{"compound": "Sr₂Pt₃AgGe₄", "space_group": "#21", "system": "Al_Ge (site 3 of 3), 1 in every 12 substituted", "method": "HSE", "density of states within about 0.4 eV of the Fermi level [states/eV per atom]": 0.363}
{"compound": "Ba₂Te₂Se₃S", "space_group": "#38", "method": "GGA-PBEsol", "density of states within about 0.4 eV of the Fermi level [states/eV per atom]": 0.212, "energy of mixing from BaTeSe2 and BaTeS2 in the P4mm structure [meV/atom]": 6.026}
{"compound": "PdNi7", "space_group": "Fm-3m", "system": "neutral Ni vacancy (next to 12 Ni), 32-atom cell", "method": "r²SCAN", "density of states within about 0.4 eV of the Fermi level [states/eV per atom]": 1.126, "spin polarisation near the Fermi level [%]": -73.34, "net spin moment of the cell [μB]": 22.4, "largest spin moment on one atom [μB]": 0.906}
{"compound": "Pt₄Ag₂Se₇S", "space_group": "#5", "system": "far configuration", "method": "TM", "density of states within about 0.4 eV of the Fermi level [states/eV per atom]": 0.477}
{"compound": "Y2CuAs2", "space_group": "P63/mmc", "system": "Lu substituting for Y, 1 in 12", "method": "HSE", "density of states within about 0.4 eV of the Fermi level [states/eV per atom]": 0.274}
{"compound": "cubic ZrN", "system": "Ta_Zr, 1 in every 27 substituted", "method": "HISS", "density of states within about 0.4 eV of the Fermi level [states/eV per atom]": 0.266}
{"compound": "Rh5NiIn6", "space_group": "P2/m", "method": "HSE", "density of states within about 0.4 eV of the Fermi level [states/eV per atom]": 0.296}
{"compound": "In₃GaSb₄", "space_group": "#5", "system": "Sn_Sb (site 1 of 2), 1 in every 12 substituted", "method": "HSE", "density of states within about 0.4 eV of the Fermi level [states/eV per atom]": 0.377}
{"compound": "Zr5CoSb3", "space_group": "P63/mcm", "method": "r²SCAN", "density of states within about 0.4 eV of the Fermi level [states/eV per atom]": 0.656}
{"compound": "Zr₆ZnN", "space_group": "#2", "method": "vdW-DF3-opt2", "density of states within about 0.4 eV of the Fermi level [states/eV per atom]": 0.871}
{"compound": "Mo5Ge3C", "space_group": "P63/mcm", "system": "neutral Ge vacancy, 36-atom cell", "method": "LAK", "density of states within about 0.4 eV of the Fermi level [states/eV per atom]": 0.722}
{"compound": "MgAlB₄", "space_group": "#191", "system": "Tl_Al, 1 in every 4 substituted", "method": "GGA-PBEsol", "density of states within about 0.4 eV of the Fermi level [states/eV per atom]": 0.144}
{"compound": "V₆WMo", "space_group": "#38", "system": "neutral Hᵢ, 32 atoms per supercell", "method": "r²SCAN+SOC", "density of states within about 0.4 eV of the Fermi level [states/eV per atom]": 1.152}
{"compound": "Sb₃AsTe₃", "space_group": "#12", "method": "TM", "density of states within about 0.4 eV of the Fermi level [states/eV per atom]": 0.185}
{"compound": "CsNaCd₂Sb₂", "space_group": "#164", "system": "Bi_Sb, 1 in every 8 substituted", "method": "HSE", "density of states within about 0.4 eV of the Fermi level [states/eV per atom]": 0.042}
{"compound": "NbMoCoAl9", "space_group": "P312", "system": "neutral Al vacancy (site 3 of 4), 36-atom cell", "method": "r²SCAN", "density of states within about 0.4 eV of the Fermi level [states/eV per atom]": 0.495, "spin polarisation near the Fermi level [%]": -5.48, "net spin moment of the cell [μB]": 6.037, "largest spin moment on one atom [μB]": 1.565}
{"compound": "LaTi₂Ir₂", "space_group": "#139", "method": "optB88-vdW", "density of states within about 0.4 eV of the Fermi level [states/eV per atom]": 0.882}
{"compound": "omega-phase Ti", "system": "Cr_Ti (11-fold site), 1 in every 36 substituted", "method": "r²SCAN+rVV10", "density of states within about 0.4 eV of the Fermi level [states/eV per atom]": 1.082}
{"compound": "ZnInGeAs₃", "space_group": "#8", "system": "Ga_Zn, 1 in every 6 substituted", "method": "GGA-PBEsol", "density of states within about 0.4 eV of the Fermi level [states/eV per atom]": 0.087}
{"compound": "WPd₃", "space_group": "#69", "method": "GGA-PBEsol", "density of states within about 0.4 eV of the Fermi level [states/eV per atom]": 0.642}
{"compound": "Ti2IrPdCu2Al2", "space_group": "P-4m2", "system": "Fe substituting for Pd, 1 in 4", "method": "r²SCAN", "density of states within about 0.4 eV of the Fermi level [states/eV per atom]": 0.557}
{"compound": "Mg₁₄MnBi", "space_group": "#187", "system": "neutral Vac_Mg (next to 12 Mg), 32 atoms per supercell", "method": "HSE", "density of states within about 0.4 eV of the Fermi level [states/eV per atom]": 0.386, "spin polarisation near the Fermi level [%]": -6.18, "net spin moment of the cell [μB]": 8.147, "largest spin moment on one atom [μB]": 4.606}
{"compound": "YbPdBi", "space_group": "F-43m", "method": "HSE03", "density of states within about 0.4 eV of the Fermi level [states/eV per atom]": 1.339}
{"compound": "SrRuO₃", "space_group": "#74", "method": "r²SCAN", "density of states within about 0.4 eV of the Fermi level [states/eV per atom]": 0.291, "spin polarisation near the Fermi level [%]": -85.19, "largest spin moment on one atom [μB]": 1.427, "lab value": "SrRuO3 (Pnma): ordered moment 1.4 μB (for Ru, at a low temperature, by neutron diffraction, on a powder)"}
{"compound": "Hf₄Zr₂C₃N₃", "space_group": "#25", "system": "neutral Vac_N (site 2 of 3), 24 atoms per supercell", "method": "v2-sregTM", "density of states within about 0.4 eV of the Fermi level [states/eV per atom]": 0.262}
{"compound": "Zr5Te6", "space_group": "P-3m1", "system": "Hf substituting for Zr (site 4 of 4), 1 in 15", "method": "GGA-PBEsol", "density of states within about 0.4 eV of the Fermi level [states/eV per atom]": 0.585}
{"compound": "ScHfGa₆", "space_group": "#123", "system": "neutral Hf_Sc, 32 atoms per supercell", "method": "HSE", "remark": "doubtful", "density of states within about 0.4 eV of the Fermi level [states/eV per atom]": 0.284}
{"compound": "YAu2Ga2", "space_group": "Cmme", "method": "r²SCAN", "density of states within about 0.4 eV of the Fermi level [states/eV per atom]": 0.397}
{"compound": "La₂CuCoGe₄", "space_group": "#6", "method": "DFT-LDA", "density of states within about 0.4 eV of the Fermi level [states/eV per atom]": 0.462}
{"compound": "L12 Fe₃Ge", "system": "Na_Fe, 1 in every 24 substituted", "method": "GGA-PBEsol", "density of states within about 0.4 eV of the Fermi level [states/eV per atom]": 0.887, "spin polarisation near the Fermi level [%]": -50.00, "net spin moment of the cell [μB]": 47.46, "largest spin moment on one atom [μB]": 2.206}
{"compound": "TaV₂Ge₆", "space_group": "#21", "method": "HSE", "density of states within about 0.4 eV of the Fermi level [states/eV per atom]": 0.322}
{"compound": "Nb₂W₂S₇Te", "space_group": "#1", "system": "neutral Vac_Nb (4-fold site), 24 atoms per supercell", "method": "r²SCAN+SOC", "density of states within about 0.4 eV of the Fermi level [states/eV per atom]": 0.353}